DFT results

Crystal; Symmetry; Method; V/N [Å³/atom]; lab value
Bi5Cu4S10; C2/m; r²SCAN; 22.0; volume 22.17 Å³/atom (diffraction)
Mg2LiIO6; R3; GGA-PBE; 11.2; -